First-principles data

We ran PBE on Nb5C2N3 [R-3m] (external pressure of 8 GPa) and found that its theoretical Eg is 0.0 eV.
We ran RPBE on Ga3ScO6 [Cm] and found that its ΔHf is -2.1 eV atom⁻¹.
Measurements on NaCrS2 (R-3m) find an ordered moment of 2.48 μB (for Cr, powder neutron diffraction). When NaCrS2 [P-3m1] is calculated with PBEsol+U, the largest local spin magnetic moment μ_spin is 2.897 Bohr magnetons.
When NaCrAsO4 [P-1] is calculated with r2SCAN, the largest local spin magnetic moment μ_spin is 3.690 Bohr magnetons.
We ran HSE06 on Cu2Sc3GaO8 [R-3m] and found that its largest local spin magnetic moment μ_spin is 0.803 Bohr magnetons.
When Ga3AlP4 [Amm2] (external pressure of 4.5 GPa) is calculated with GFN1-xTB (tight binding), the atomic volume is 21 Å³ per atom.
In experiments on unstrained ZrO2 (P21/c), the band gap is 5.5 eV. When m-ZrO2 (+1.5% biaxial strain parallel to (001)) is calculated with HSE06@PBE, the theoretical Eg is 5.5 eV.
We ran PBEsol on a 2D slab of H2MnO2 (biaxially strained in plane by +1%) and found that its out-of-plane distance between the outermost atoms is 4.033 Å, its shortest center-to-vertex distance in the Mn coordination polyhedron is 2.182 Å and its largest Mn–ligand distance in the first coordination shell is 2.182 Å.
When beta-Y2Si2O7 (shear strain of +3.38% between the [010] and [100] directions) is calculated with PBE, the mh* (harmonic average over directions) is 2.677 m0, the strain energy Es is 2.425 meV per atom and the τ_shear is 1.721 GPa.
We ran PBE+D3 on In3NPAs [Cm] (uniaxial strain ε = -0.8% along [001]) and found that its theoretical Eg is 0.0 eV.
We ran MACE-MPA-0+D3(BJ) (machine-learned potential) on MgCd2ZnTe4 [Cm] (uniaxial strain ε = -1% along [001]) and found that its atomic volume is 33 Å³ per atom.
We ran r2SCAN on HfTa3C4 [Pm-3m] and found that its ΔHf is -0.9 eV atom⁻¹.
When V2InC [P63/mmc] (+3% biaxial strain in (0001), no Poisson relaxation) is calculated with r2SCAN, the mean density of states in a window of roughly ±0.2 eV centred on EF is 0.799 states/eV per atom and the mean in-plane stress σ∥ (positive = tensile) is 8.060 GPa.
We ran PBEsol on pyrite PdSe2 and found that its mean density of states in a window of roughly ±0.4 eV centred on EF is 0.555 states/eV per atom.
We ran PBEsol on GeSi7 [Cm] (started as P1) and found that its minimum pair distance r_min around Si sites is 2.346 Å.
We ran PBE on La4Y2O9 [C2/m] (external pressure of 5 GPa) (remark: doubtful) and found that its mh* (harmonic average over directions) is 1.824 m0.